Simulation summary

orthorhombic CdSb (cadmium antimonide) in Pbca, #61 was studied in LAK, where its compression modulus equals 36 GPa.
orthorhombic Bi₂ZnB₂O₇ (bismuth zinc oxyborate) in Pba2, #32 was studied in revPBE+D3, where its compression modulus equals 102 GPa.
half-Heusler hafnium nickel tin was studied in B3LYP, where its compression modulus equals 126 GPa.
As measured, Mo (Im-3m) has a bulk modulus of 272.5 GPa (300 K). bcc molybdenum was studied in r2SCAN+rVV10, where its compression modulus equals 279 GPa.
When Ag (Fm-3m) is measured, the bulk modulus is 105 GPa (adiabatic). Ag in Fm-3m was studied in r2SCANh, where its compression modulus equals 100 GPa.
Experimentally, InVO4 (Cmcm) has a bulk modulus of 69 GPa (powder, synchrotron X-ray diffraction in a diamond-anvil cell). InVO4 in Cmcm was studied in r2SCAN+rVV10, where its compression modulus equals 88 GPa.
As measured, FeCO3 (R-3c) has a bulk modulus of 117 GPa (siderite, 300 K). siderite (ferrous carbonate) in R3̄c, #167 was studied in PBE, Reuss's bound, as under hydrostatic pressure, where its compression modulus equals 103 GPa.
Experiment gives LiF (Fm-3m) a bulk modulus of 67.1 GPa (NaCl structure, 298 K, adiabatic). rocksalt lithium fluoride was studied in r2SCAN, where its compression modulus equals 78 GPa.
Measurements on V (Im-3m) find a bulk modulus of 158 GPa. bcc vanadium was studied in revPBE, where its compression modulus equals 176 GPa.
When CuMnO2 (C2/m) is measured, the bulk modulus is 116 GPa (monoclinic distorted delafossite, powder, synchrotron XRD in diamond anvil cell). CuMnO2 in C2/m was studied in revPBE+D3, Reuss's bound, as under hydrostatic pressure, where its compression modulus equals 99 GPa.
In the lab, MgCO3 (R-3c) shows a bulk modulus of 113.8 GPa (calcite type, 298 K, adiabatic, Hill average of single-crystal stiffnesses, ultrasonic pulse). Within revPBE, magnesite (MgCO3) in R-3c is found to have a compression modulus of 93 GPa.
In experiments on SrGeO3 (Pm-3m), the bulk modulus is 203 GPa (powder, synchrotron X-ray diffraction at 22-55 GPa). Within optB88-vdW, cubic perovskite strontium germanate is found to have a compression modulus of 168 GPa.
Experimentally, Y3Al5O12 (Ia-3d) has a bulk modulus of 185 GPa (single crystal, 295 K, from measured single-crystal elastic constants). YAG (yttrium aluminum garnet) in Ia3̄d, #230 was studied in PBE0, where its compression modulus equals 186 GPa.
In the lab, Be4Si2O7(OH)2 (Cmc21) shows a bulk modulus of 70 GPa (bertrandite, single crystal, isothermal, static compression). Within PBE, Be4Si2O7(OH)2 in Cmc21 is found to have a compression modulus of 73 GPa.
When AlTi4N3 (P63/mmc) is measured, the bulk modulus is 216 GPa (powder, synchrotron X-ray diffraction in a diamond anvil cell to 55 GPa). Within OFR2, AlTi₄N₃ MAX phase is found to have a compression modulus of 214 GPa.
As measured, ZnS (P63mc) has a bulk modulus of 76.4 GPa (single crystal). wurtzite ZnS in P63mc was studied in revPBE+D3, where its compression modulus equals 78 GPa.